DFT results

RPBE run on TaNb3Ru4 (Cmmm), (010) surface, 12.0 Å film finished: work function = 3.82 eV
PBE+D3(BJ) run on S₄TiZr (#164) finished: lattice constant a = 3.509 Å, lattice constant c = 11.22 Å
HSE06@PBE run on AlGa₂InO₆ (#8), Al_Ga⁰ (site 2 of 2), cell size N_atoms = 30 finished: theoretical widest gap near the Fermi level = 3.810 eV, theoretical gap between filled and empty levels = 3.810 eV
PBE0@PBE run on bulk Janus 2H-MoSSe, biaxially strained by +1.5% in the (0001) plane finished: theoretical widest gap near the Fermi level = 1.785 eV, theoretical gap between filled and empty levels = 1.785 eV; vs measured: MoSSe (Janus 1H monolayer, P3m1): optical gap 1.75 eV (monolayer, 77 K, photoluminescence)
DFT (PBE) run on Ga2PAs (C2/m) finished: theoretical band gap = 0.46 eV; vs measured: Ga2PAs (alloy, F-43m): band gap 2.0 eV (300 K)
SevenNet-l3i5 (machine-learned potential) run on Cd₃S₂Te (#156), V_Te⁰, biaxially strained by -3% in the (0001) plane (ordered-cell indices), supercell of 24 atoms, chemical potentials of the pure elements finished: formation energy = 0.67 eV
DFT (PBE) run on Ge₂PbSi (#31), V_Pb⁰, cell size N_atoms = 32 finished: density of states within about 0.4 eV of the Fermi level = 0.282 states/eV per atom
DFT (r2SCAN) run on B2 cesium chloride, (110) surface, 11.2 Å thin film finished: surface energy = 0.19 J/m²
DFT (PBE) run on AlAsGa₂Sb₂, film, in (010) orientation,, ~9 Å thick ({100} of the parent tetragonal lattice), outermost As replaced by P finished: ionization energy = 4.68 eV
SevenNet-l3i5 (machine-learned potential) run on ThCu2H2 (P6/mmm), neutral Th vacancy, 30-atom cell, from the pure elements finished: formation energy = 3.75 eV
DFT (LDA) run on GeSnTe₂ (#8), (010) surface, 8.6 Å thin film finished: electron affinity = 4.28 eV
MACE-MPA-0 (machine-learned potential) run on γ′-Co₃Ta, (111) surface, 8.3 Å thin film finished: surface energy = 2.53 J/m²
DFT (r2SCAN) run on MoSi₄W (#67), (110) surface, 3.9 Å thin film finished: density of states within about 0.2 eV of the Fermi level = 0.605 states/eV per atom
WC run on MoTe₄W (#51), 2D form, 2-layer slab finished: electron affinity = 3.81 eV
DFT (PBE) run on lautite (AsCuS), (010) surface, 3.8 Å thin film finished: electron affinity = 4.93 eV
DFT (PBE) run on Pt₃V (#221), (111) surface, 13.6 Å thin film finished: density of states within about 0.2 eV of the Fermi level = 1.189 states/eV per atom, spin polarisation near the Fermi level = 63.50 %, largest spin moment on one atom = 1.408 μB